Calculated properties

evGW0@r2SCAN gives Ca3Ga2O6 (I4/mmm) (remark: doubtful: the differences between the cells may be largely numerical noise or rounding) a calculated smallest valence-to-conduction band gap at the same k-point of 4.605 eV.
DFT-PBEsol predicts that SnNiCu4 (No. 5) (remark: without LO-TO splitting) has a highest Γ-point phonon frequency of 255 1/cm.
DFT (LDA) predicts that Ni6CuAu (P2/m) has a net magnetic moment μ of 0.37 μ_B/atom.
PBEsol+DMFT gives Al5Mn2Mo (No. 139) (-4.5% axial strain in the [100] direction) a largest persistent d-electron local moment in the paramagnet of 2.286 μ_B and a max. instantaneous d moment of 2.783 μ_B.
DFT-PBEsol gives Ag3P11 (No. 8) (under 3 GPa) a mean atomic volume of 19.0 Å³ per atom. Experiment gives Ag3P11 (Cm) at ambient pressure a volume of 20.31 Å³/atom (diffraction).
rVV10 predicts that C9H3Cl2NO2S (No. 15) (under 3 GPa) has a mean atomic volume of 11.2 Å³ per atom. Measurements on C9H3Cl2NO2S (C2/c) at ambient pressure find a volume of 13.11 Å³/atom (120 K, diffraction).
HSE06+D3 gives tin disulfide (No. 14) (-2% (100) biaxial strain) a cell length a of 6.405 angstrom, a lattice parameter b of 8.653 angstrom, a unit-cell edge length c of 6.266 angstrom, a density of 3.555 g/cm3, an average nearest-neighbour interatomic distance of 2.392 angstrom and a shortest bond length from Sn to its first coordination sphere of 2.385 angstrom. In the lab, unstrained SnS2 (hexagonal, P-3m1) shows a density of 4.5 g/cm³.
DFT-PBEsol gives orthorhombic-I hafnium oxide (+2% axial strain in the [100] direction) a mean atomic volume of 10.9 Å³ per atom. As measured, unstrained HfO2 (Pbca) has a volume of 11.04 Å³/atom (diffraction).
rev-vdW-DF2 gives Pt2TiS5Se (No. 8) (-0.75% axial strain in the [100] direction) an energy relative to the unstrained structure of 0.160 meV atom⁻¹ and a uniaxial stress σ (positive in tension) of -0.230 GPa.
DFT-r2SCAN gives La8Sb3As2S3 (No. 12) (+1% axial strain in the [001] direction) a cell length a of 15.30 angstrom, a lattice parameter b of 8.788 angstrom, a unit-cell edge length c of 8.907 angstrom, a density of 5.857 g/cm3, an average nearest-neighbour interatomic distance of 3.095 angstrom and a shortest bond length from La to its first coordination sphere of 3.055 angstrom.
PET-MAD-S 1.6 (machine-learned potential) predicts that PbCaTe2 (No. 123) has a single-crystal elastic constant C44 of 14.17 GPa, a VRH Poisson's ratio of 0.261, a polycrystalline longitudinal sound velocity of 3.398 km s⁻¹, a polycrystalline transverse sound velocity of 1.933 km s⁻¹ and a Debye temperature from elastic constants of 197.9 K.
PET-OMAD-S (machine-learned potential) gives Ga3InPNSb2 (No. 25) (remark: without LO-TO splitting) a highest Γ-point phonon frequency of 396 1/cm.
DFT-HSE06 gives CuAu7 (No. 65) (remark: doubtful: it relaxed to a cell whose proportions differ from the given one's by over 8%) a heat of formation of -0.02 eV atom⁻¹.
DFT-r2SCAN predicts that SnTiCa2O6 (No. 225) (same cell size and shape as Pb2TiSnO6) (remark: doubtful) has an effective mass of electrons of 2.51 m_0.
r2SCANh gives wurtzite-kesterite ZnAg2SiS4 (under 6 GPa) a calculated band gap of 3.17 eV. Experiment gives ZnAg2SiS4 (monoclinic, Pc) at ambient pressure a band gap of 3.28 eV (direct).
DFT-PBEsol predicts that RhMo (No. 123) (-0.8% (001) biaxial strain) has a mean density of states in a window of roughly ±0.2 eV centred on E_F of 0.522 states/eV per atom, an average v_F of 7.322 10⁵ m/s, an energy relative to the unstrained structure of 2.901 meV atom⁻¹ and a mean in-plane stress (negative in compression) of -4.072 GPa.
DFT-PBEsol predicts that SnCoIrCu (No. 216) has a heat of formation of 0.01 eV atom⁻¹.
DFT-PBEsol predicts that InScO3 (No. 10) (same cell size and shape as GaInO3) (remark: doubtful) has an orientationally averaged effective hole mass (harmonic average) of 1.772 m_0.
DFT-PBEsol predicts that YGa2ScN4 (No. 25) has a polycrystalline longitudinal sound velocity of 6.369 km s⁻¹, a polycrystalline transverse sound velocity of 2.882 km s⁻¹ and a Debye temperature from elastic constants of 405.5 K.
DFT-PBEsol gives Ir7Zr (No. 225) a mean density of states in a window of roughly ±0.2 eV centred on E_F of 0.736 states/eV per atom, a shear modulus (VRH average) of 200.1 GPa, a VRH-averaged elastic modulus E of 502.3 GPa, a single-crystal elastic constant C11 of 544.6 GPa, a single-crystal elastic constant C12 of 240.6 GPa and a single-crystal elastic constant C44 of 240.5 GPa.
DFT-r2SCAN predicts that lead dioxide (No. 141) ((100) in-plane biaxial strain of +3%, no out-of-plane cell relaxation) has an average nearest-neighbour interatomic distance of 2.186 angstrom, a shortest bond length from O to its first coordination sphere of 2.181 angstrom and a longest center-to-vertex distance in the O coordination polyhedron of 2.244 angstrom.
DFT-r2SCAN gives copper aluminum ditelluride (No. 43) a calculated band gap of 1.66 eV. Measurements on CuAlTe2 (chalcopyrite, I-42d) find a band gap of 2.06 eV (300 K).
DFT-PBEsol predicts that ordered Si0.5Sn0.5 (No. 91) has a mean atomic volume of 26.6 Å³ per atom.
DFT-PBEsol gives cotunnite (PbCl2) (Pnma) (+1.5% shear strain between [010] and [100]) (remark: doubtful) an effective mass of electrons of 0.58 m_0.